Computed values

1. Ba2MgF6 (P-3m1), O substituting for F, 1 in 18: HSE calculated widest gap near the Fermi level 4.282 eV, calculated gap between filled and empty levels 3.802 eV, net spin moment of the cell 1 μB, largest spin moment on one atom 0.859 μB
2. O₃PtSr (Cmcm): DFT-LDA calculated widest gap near the Fermi level 0.797 eV, calculated gap between filled and empty levels 0.797 eV
3. CsLaTe2 (R3m), Bi substituting for Te (site 1 of 2), 1 in 14: PBE0 (remark: doubtful) calculated widest gap near the Fermi level 1.346 eV, calculated gap between filled and empty levels 1.346 eV
4. silver gallium disulfide (Pna2₁): HSE calculated widest gap near the Fermi level 2.369 eV, calculated gap between filled and empty levels 2.369 eV; vs measured: AgGaS2 (Pna21): band gap 2.7 eV (nanostructure, 295 K, optical absorption)
5. Sn2Ge6SeTe7 (P1), Bi substituting for Te (site 3 of 7), 1 in 14: HSE calculated widest gap near the Fermi level 0.404 eV, calculated gap between filled and empty levels 0.000 eV
6. In2Al3PAs4 (I-4m2), neutral In-on-Al antisite (next to 4 As), 30-atom cell: r2SCANh calculated widest gap near the Fermi level 1.800 eV, calculated gap between filled and empty levels 1.800 eV
7. orthorhombic cadmium diphosphide: r2SCAN+rVV10 calculated widest gap near the Fermi level 1.580 eV, calculated gap between filled and empty levels 1.580 eV; vs measured: CdP2 (P43212): band gap 2.02 eV (single crystal, 293 K)
8. Sc2GaAl2N5 (R-3m), In substituting for Ga, 1 in 4: AM05 calculated widest gap near the Fermi level 1.152 eV, calculated gap between filled and empty levels 1.152 eV
9. 4H-stannic sulfide, Lu_Sn, 1 in 8: HSE06+D3(BJ) calculated widest gap near the Fermi level 1.361 eV, calculated gap between filled and empty levels 0.000 eV; vs measured: undoped SnS2 (4-layer polytype, P63mc): band gap 2.22 eV (optical absorption)
10. Si2SSe3 (Cm), Sb substituting for Si, 8.33% Sb: B3PW91 calculated widest gap near the Fermi level 1.597 eV, calculated gap between filled and empty levels 1.348 eV, net spin moment of the cell 1 μB, largest spin moment on one atom 0.224 μB
11. BGaP₂ (Pmc2₁), Ge_Ga, 1 in 8: HSE calculated widest gap near the Fermi level 0.368 eV, calculated gap between filled and empty levels 0.000 eV
12. ferroelectric lithium metatantalate (R3c), vanadium-for-Ta substitution, 1 in 14: HSE calculated widest gap near the Fermi level 4.463 eV, calculated gap between filled and empty levels 4.463 eV; vs measured: undoped LiTaO3 (R3c): band gap 4.7 eV
13. ordered In₀.₇₅Ga₀.₂₅Te₀.₂₅S₀.₇₅ (Pm), Sn_In (next to 1 In and 3 S), 8.33% Sn: PBEsol+D3(BJ) calculated widest gap near the Fermi level 0.542 eV, calculated gap between filled and empty levels 0.000 eV
14. AgFe2GaTe4 (I-42m): HSE calculated widest gap near the Fermi level 2.065 eV, calculated gap between filled and empty levels 2.065 eV, largest spin moment on one atom 3.595 μB
15. S₄SnTi (P222₁), Sb_Sn, 1 in 4: HSE calculated widest gap near the Fermi level 1.235 eV, calculated gap between filled and empty levels 0.000 eV
16. stannite-type CZGeS, Pt_Zn, 1 in 4: r²SCAN calculated widest gap near the Fermi level 0.441 eV, calculated gap between filled and empty levels 0.000 eV; vs measured: undoped Cu2ZnGeS4 (stannite, I-42m): band gap 2.25 eV (300 K, direct)
17. ordered Mg₀.₂₅Zn₀.₇₅Se (P-43m), neutral V_Se, 32-atom cell: HISS calculated widest gap near the Fermi level 3.009 eV, calculated gap between filled and empty levels 3.009 eV
18. Cd₄Mg₂SeTe₅ (Pmm2), Cu_Mg (site 2 of 2), 1 in 4: HSE calculated widest gap near the Fermi level 1.555 eV, calculated gap between filled and empty levels 0.000 eV
19. Ga2Al2PAs3 (Cm), Ge substituting for As (site 4 of 4), 1 in 12: MVS calculated widest gap near the Fermi level 1.811 eV, calculated gap between filled and empty levels 0.000 eV
20. trigermanium tetranitride (I4₁/amd), Cu_Ge (4-fold site), 1 in 12: HSE calculated widest gap near the Fermi level 2.653 eV, calculated gap between filled and empty levels 0.000 eV
21. ordered Sr₀.₅Ca₀.₅HfO₃ (Imm2), Nb_Hf, 1 in 6: r2SCAN+rVV10 calculated widest gap near the Fermi level 3.238 eV, calculated gap between filled and empty levels 0.285 eV
22. cadmium carbodiimide (R-3m), Mn_Cd, 6.25% Mn: TM calculated widest gap near the Fermi level 1.720 eV, calculated gap between filled and empty levels 1.720 eV
23. ordered Sc₀.₅In₀.₂₅Al₀.₂₅N (Cmmm): GGA-PBEsol calculated widest gap near the Fermi level 0.852 eV, calculated gap between filled and empty levels 0.852 eV
24. ordered Ga₀.₃₇₅Al₀.₆₂₅P (Amm2), O_P (site 5 of 6), 1 in 16: HSE calculated widest gap near the Fermi level 1.210 eV, calculated gap between filled and empty levels 0.000 eV